Calculated properties

When Hf2ZrSiO8 (P2) (on the lattice of Hf2ZrTiO8) is calculated with SCAN, the computed minimum direct energy gap is 4.094 eV.
We ran LDA on PbSiC2 (P3m1) (on the lattice of SnSiC2) and found that its computed minimum direct energy gap is 2.024 eV.
We ran HSE06 on titanium dioxide (TiO2) (P42/mnm, #136) (on the lattice of SnO2) and found that its computed minimum direct energy gap is 2.908 eV. Experimentally, unstrained TiO2 (anatase, I41/amd) has a smallest direct gap of 3.98 eV (experiment quoted from earlier work).
When BaSO3 (P21/m) is calculated with HSE06@PBE, the computed minimum direct energy gap is 5.834 eV.